Simulation summary

revPBE gives chalcopyrite cadmium silicon diarsenide (I-42d) an electronic contribution to the dielectric constant of 14.3. When it is measured, the electronic permittivity is 11.6 (in the basal plane).

HSE06+D3 predicts that rock-salt rubidium bromide has an electronic contribution to the dielectric constant of 2.46. Experimentally, it has an electronic permittivity of 2.33 (rock-salt, square of optical refractive index).

r²SCANh predicts that trigonal Se (P3221) has an electronic contribution to the dielectric constant of 6.80. When it is measured, the electronic permittivity is 10.6 (along c, crystalline, infrared).

revPBE+D3 gives cubic SrTiO3 (Pm-3m) an electronic contribution to the dielectric constant of 6.21. In the lab, it shows an electronic permittivity of 6.1 (refractive index squared).

DFT (LDA) predicts that bismuth iron molybdate (C2/c) has an electronic contribution to the dielectric constant of 6.98.

PBE+D3 gives orthorhombic CsPbBr3 (Pnma) an electronic contribution to the dielectric constant of 4.36.

DFT-PBEsol gives chalcopyrite ZGP an electronic contribution to the dielectric constant of 12.3. Experiment gives it an electronic permittivity of 10.07 (chalcopyrite).

DFT-PBE predicts that orthorhombic potassium chlorate(VII) has an electronic contribution to the dielectric constant of 2.16.

PBEsol+U gives barium chromate(V) (R-3m) (remark: on the crystal relaxed again in that, with a U of 2.8 eV on Cr) an electronic contribution to the dielectric constant of 5.24.

r²SCAN+D3 gives rock-salt RbF (Fm-3m) an electronic contribution to the dielectric constant of 2.05. When it is measured, the electronic permittivity is 1.93 (NaCl structure, 290 K).

r²SCAN+D3 predicts that α-BiB3O6 (C2) has an electronic contribution to the dielectric constant of 3.40. When it is measured, the electronic permittivity is 3.3 (monoclinic, single crystal, along c, 300 K, polarized IR reflectivity).

DFT-PBEsol predicts that zinc-blende cuprous chloride has an electronic contribution to the dielectric constant of 5.59. Measurements on it find an electronic permittivity of 3.7.

DFT-HSE06 predicts that orthorhombic gadolinium orthoaluminate (geometry optimized at the r²SCAN-D4 level) (remark: on the structure from r²SCAN+D4) has an electronic contribution to the dielectric constant of 3.93.

DFT-r2SCAN predicts that potassium vanadium trioxide (Pbcm) (geometry optimized at the r²SCAN-D4 level) has an electronic contribution to the dielectric constant of 3.18.

BLYP predicts that rock-salt AgCl (Fm-3m) has an electronic contribution to the dielectric constant of 4.71. Experimentally, it has an electronic permittivity of 3.92 (298 K).

revPBE predicts that sylvite (muriate of potash) has an electronic contribution to the dielectric constant of 2.17. When KCl (Fm-3m) is measured, the electronic permittivity is 2.1 (NaCl type, infrared reflectivity oscillator fit).

DFT-r2SCAN gives cubic double perovskite barium magnesium tungstate (structure relaxed with r2SCAN+rVV10) an electronic contribution to the dielectric constant of 4.24.

r²SCAN with independent particles and G0W0's gap predicts that columbite calcium metaniobate (r2SCAN-optimized structure) has an electronic contribution to the dielectric constant of 4.23.

PBE0 predicts that dipotassium dimolybdate (P-1) has an electronic contribution to the dielectric constant of 2.90.

r²SCAN+U with independent particles and G0W0's gap predicts that α′-NaO5V2 (DFT+U geometry obtained with the r2SCAN functional) has an electronic contribution to the dielectric constant of 5.76. Experiment gives NaO5V2 (Pmmn) an electronic permittivity of 4.9 (single crystal, along a, 300 K, oscillator fit to infrared reflectivity).

r²SCAN+U with independent particles and G0W0's gap gives rock-salt cobalt monoxide (Fm-3m) (DFT+U geometry obtained with the r2SCAN functional) an electronic contribution to the dielectric constant of 5.40. When CoO (Fm-3m) is measured, the electronic permittivity is 5 (rocksalt, paramagnetic, single crystal, 300 K, infrared reflectivity fit up to 2000 cm-1).

DFT-HSE06 gives orthorhombic GeS (Pnma) (on the r2SCAN+rVV10 structure) (remark: on the structure from r²SCAN+rVV10) an electronic contribution to the dielectric constant of 10.2. As measured, it has an electronic permittivity of 14.8 (along c).

DFT (LDA) predicts that akermanite dicalcium magnesium disilicate has an electronic contribution to the dielectric constant of 2.97.

r²SCAN with independent particles and HSE06's gap predicts that pyrite FeS2 (Pa-3) (on the r2SCAN structure) has an electronic contribution to the dielectric constant of 11.8. As measured, FeS2 (Pa-3) has an electronic permittivity of 21.32 (infrared reflectivity oscillator fit).